At the HSE06 level, CdGeS2 (P4/mmm) (remark: doubtful: it includes the strain energy of another functional's geometry) shows an energy of formation of -0.35 eV per atom. At the optPBE-vdW level, TiMo3S7Te (Pm) shows an energy of formation of -0.95 eV per atom. At the PET-OMat-S (machine-learned potential) level, MgPd5 (C2/m) shows an energy of formation of -0.34 eV per atom. According to LAK, InHf3 (P6_3/mmc) has a volume of 22.7 Å³ per atom. At the HISS level, CsHTe (P2_1/m) shows a computed band gap of 3.69 eV. According to PBEsol, Pb3GeO (Pm-3m) has a shear modulus (Hill average) of 20.55 GPa, a Young's modulus (Hill average) of 55.63 GPa, an elastic constant C11 of 115.5 GPa, an elastic constant C12 of 37.13 GPa, an elastic constant C44 of 12.93 GPa and a Poisson's ratio (Hill average) of 0.353. At the PBEsol level, BiSbO4 (Cmmm) (remark: doubtful: two programs disagree under PBEsol) shows an extinction coefficient at 589 nm of 0.583, a refractive index at 193 nm of 2.541 and an extinction coefficient at 193 nm of 1.489. At the GW (G0W0 from r2SCAN) level, W3MoO12 (I4mm) (+1.2% uniaxial strain along [100]) shows a computed band gap of 1.04 eV. At the vdW-DF-cx level, In3Pt2 (P-3m1) (-4.5% uniaxial deformation along [0001]) shows a volume of 20.1 Å³ per atom. According to PET-MAD-S 1.6 (machine-learned potential), Zr6CO2 (P-31m) has a shear modulus (Hill average) of 65.33 GPa, a Young's modulus (Hill average) of 169.7 GPa, an elastic constant C11 of 231.8 GPa, an elastic constant C12 of 100.8 GPa, an elastic constant C13 of 88.09 GPa and an elastic constant C33 of 245.8 GPa. At the mBEEF level, Pt3TaSe8 (C2/m) (P = 2 GPa) shows a computed band gap of 0.00 eV. At the HLE16 level, NiTiCl6 (P-31m) shows a net moment of 0.25 μB per atom. At the MS2 level, InMnTi2 (P4/mmm) shows a volume of 15.7 Å³ per atom. According to PBE0, TiHgCu2S4 (I-42m) (+0.75% uniaxial deformation along [100]) has a computed band gap of 1.97 eV. At the rev-vdW-DF2 level, Bi2CuLiO2S2 (P-4m2) shows an energy of formation of -1.06 eV per atom. At the PET-OMat-S (machine-learned potential) level, Sn2CdSe3 (Immm) shows a volume of 26.5 Å³ per atom. According to vdW-DF-cx, Al4PtRu3 (R-3m) has a density of states within about 0.2 eV of the Fermi level of 0.372 states/eV per atom. At the TM level, Sc6Ru3Pt2 (Immm) shows a density of states within about 0.4 eV of the Fermi level of 0.495 states/eV per atom. At the PET-MAD-S 1.6 (machine-learned potential) level, B7P3As2Sb2 (R3m) shows an elastic constant C44 of 104.3 GPa, a Poisson's ratio (Hill average) of 0.168, a Vickers hardness (empirical estimate) of 17.56 GPa, a longitudinal speed of sound in a polycrystal of 7.838 km/s, a transverse speed of sound in a polycrystal of 4.950 km/s and an elastic Debye temperature of 672.1 K. At the r2SCAN level, Co2W (Fd-3m) (ferromagnetic (001) sheets with alternating magnetization) (remark: doubtful: it includes the strain energy of another functional's geometry) shows an energy relative to the ferromagnetic start of 93.40 meV per Co atom. At the HSE06 level, Cd6TeS5 (P31m) shows a mean electron mass of 0.16 electron masses. At the rev-vdW-DF2 level, NbOI3 (C2) (remark: doubtful) shows a mean electron mass of 3.11 electron masses. Experimentally, unstrained Ta2N (phase not stated) has a band gap of 0 eV (metallic, no gap). At the HSE06 level, Ta2N (P-31m) (+1.2% uniaxial deformation along [1-100]) shows a computed band gap of 0.00 eV. At the vdW-DF-C09 level, Pt5CuP (P4/mmm) shows a volume of 14.8 Å³ per atom. According to r2SCAN, a nanosheet of CdBr2 has a mean distance to the nearest neighbour of 2.797 Å, a height between the outermost atoms of 3.135 Å, a lattice constant a of 4.012 Å and a mean distance from the Br site to its 3 nearest neighbours of 2.797 Å. According to r2SCAN+D3(BJ)+SOC, SnRh2Ba (R-3m) has a volume of 24.9 Å³ per atom. According to HSE06, AlZnIr2 (Fm-3m) (remark: doubtful) has a density of states within about 0.4 eV of the Fermi level of 0.159 states/eV per atom. According to PBEsol+D3(BJ), COSe (R3m) has a bulk modulus of 11 GPa. According to HSE06, ordered W0.25Mo0.75S0.5Te1.5 (Imm2) has a computed smallest direct gap of 0.889 eV. When FeSi2 (Cmce) is measured, the volume is 12.54 Å³/atom (diffraction). At the CHGNet 0.3.0+D3(BJ) (machine-learned potential) level, FeSi2 (Cmce) shows a volume of 12.0 Å³ per atom. At the PBEsol level, HgMg2S2Te (I-4m2) shows a density of 4.566 g/cm³, a mean distance to the nearest neighbour of 2.535 Å, a lattice constant a of 4.264 Å, a lattice constant c of 17.64 Å and a mean distance from the Mg site to its 4 nearest neighbours of 2.609 Å. At the HSE06 level, Lu2YLa3O9 (P3m1) (+0.5% uniaxial deformation along [0001]) shows a lattice constant a of 3.769 Å, a lattice constant c of 17.95 Å, a density of 7.515 g/cm³, a mean distance to the nearest neighbour of 2.322 Å, a shortest distance from Lu to its first shell of neighbours of 2.184 Å and a longest distance from Lu to its first shell of neighbours of 2.228 Å.